Calculated properties

- PtS4Ti (P-3m1): HSE12s calculated max. energy gap near EF 0.755 eV, calculated HOMO-LUMO gap 0.755 eV
- H3O2Rb (Cmc21), potassium-for-rubidium substitution, 1/6 substitution: GW (G₀W₀@HSE06) calculated max. energy gap near EF 7.492 eV, calculated HOMO-LUMO gap 7.492 eV
- PbS2 (Pa-3), aluminum-for-lead substitution, 1/16 substitution: r2SCAN meta-GGA calculated max. energy gap near EF 0.736 eV, calculated HOMO-LUMO gap 0.000 eV
- orthorhombic InS, silver-for-sulfur substitution, 1/16 substitution: HSE06 hybrid DFT (remark: doubtful) calculated max. energy gap near EF 0.368 eV, calculated HOMO-LUMO gap 0.000 eV [experiment: undoped InS (orthorhombic, Pnnm): band gap = 2.07 eV (4.2 K)]
- HfSnS2Se2 (P3m1), Cl substituting for Se (site 2 of 4), 1 in 16: SG4 (remark: doubtful) calculated max. energy gap near EF 0.239 eV
- Pb4S3Se (Pmmm), neutral S-on-Se antisite, 32-atom cell: HSE06 hybrid DFT calculated max. energy gap near EF 0.772 eV, calculated HOMO-LUMO gap 0.772 eV
- CdGeP2 chalcopyrite, magnesium-for-germanium substitution, 1/8 substitution: DFT (PBEsol) calculated max. energy gap near EF 0.823 eV, calculated HOMO-LUMO gap 0.000 eV [experiment: undoped CdGeP2 (I-42d): band gap = 1.8 eV]
- Mg2S3Zn (Cc): r²SCAN+D4 calculated max. energy gap near EF 3.647 eV, calculated HOMO-LUMO gap 3.647 eV
- Br2Cl4Cs2Te (I4/mmm), neutral cesium vacancy, 36-atom host supercell: MS-B86bl (remark: doubtful: the moment doesn't fit the electron count, so bands are partly filled on this k-mesh) calculated max. energy gap near EF 2.425 eV, calculated HOMO-LUMO gap 0.000 eV
- FeK3O2 (P41212): HSE12s calculated max. energy gap near EF 2.225 eV, calculated HOMO-LUMO gap 2.225 eV, largest local spin magnetic moment μ_spin 2.829 μ_B
- CuF3, neutral fluorine vacancy in a sheet, 32-atom host supercell: HISS (remark: doubtful) calculated max. energy gap near EF 1.711 eV
- GeK3Se3 (C2/m), neutral germanium vacancy, 28-atom host supercell: M06-SX calculated max. energy gap near EF 2.132 eV, calculated HOMO-LUMO gap 2.132 eV